First-principles data

CrCsAsPTe7 [P1] by HSEsol => net moment 0.27 μB/atom
Ni3Fe [Fm-3m] by WC => net moment 1.08 μB/atom; vs observed: Ni3Fe (Pm-3m): saturation moment per atom 1.183 μB (magnetic induction)
FeNi, (101) surface slab, ≈10 Å thick, Fe → Pt substitution at the outermost Fe sites by DFT (LDA) => net moment 1.10 μB/atom
rutile VO2 [P42/mnm], (100) facet, film 9.1 angstroms in thickness by DFT (LDA) => net moment 0.32 μB/atom
L10 FePd [P4/mmm], (110) surface, 9.4 Å film by DFT-r2SCAN => net moment 1.79 μB/atom
MnP [Pnma] by DFT-r2SCAN => net moment 0.76 μB/atom; vs observed: saturation moment per atom 0.6 μB (B31, 2S per Mn from saturation magnetization)
Ti4FeCo3 [Im-3m] by DFT-r2SCAN => net moment 0.35 μB/atom
MnSb [P63/mmc], (10-10) facet, film 10.3 angstroms in thickness by vdW-DF2 => net moment 1.59 μB/atom
NdOI [P4/nmm] by DFT-HSE06 => net moment 1.00 μB/atom
Al3Co3Ti2 [R3m], (11-20) facet, film 6.9 angstroms in thickness by DFT-r2SCAN (remark: doubtful) => net moment 0.64 μB/atom
FeCoB2 [Pmn21], (100) surface, 9.0 Å film by DFT-r2SCAN (remark: doubtful) => net moment 0.34 μB/atom
TaCrC2 [R-3m], (10-10) facet, film 5.3 angstroms in thickness by DFT-PBE => net moment 0.06 μB/atom
CdCl2-type CoCl2, isolated sheet, 1L by r2SCAN+rVV10 => net moment 1.00 μB/atom
L12 Pt3Fe [Pm-3m], (111) surface, 4.5 Å film by vdW-DF-cx (remark: not the ground state) => net moment 1.01 μB/atom
Fe, (001) surface slab, ≈9 Å thick, Fe → Cu substitution at the outermost Fe sites by DFT-PBE => net moment 1.53 μB/atom
Cu2CeGe2 [I4/mmm], (100) facet, film 8.2 angstroms in thickness by DFT-PBEsol => net moment 0.15 μB/atom
H4MnO2Br2 [C2/m] by TPSS => net moment 0.56 μB/atom
MnW [Cmmm], (010) facet, film 12.8 angstroms in thickness by DFT-PBEsol => net moment 0.63 μB/atom
Fe6Co5Ni [Cmmm], (010) surface, 5.9 Å film by DFT-PBEsol => net moment 2.15 μB/atom
BaSrSbVO6 [Pm] by HSEsol => net moment 0.08 μB/atom
MnFeCo2 [Imm2], (010) surface, 4.0 Å film by DFT-PBEsol => net moment 2.49 μB/atom
CsRbMnHgF6 [F-43m] by DFT-PBE => net moment 0.30 μB/atom
NiMoSi, (110) surface slab, ~10 Å thick, indexed on the ordered crystal's axes, outermost Mo replaced by V by DFT-PBE => net moment 0.36 μB/atom
Cu3Au-type Ni3Mn, (111) facet, film 4.1 angstroms in thickness by DFT-PBE => net moment 1.40 μB/atom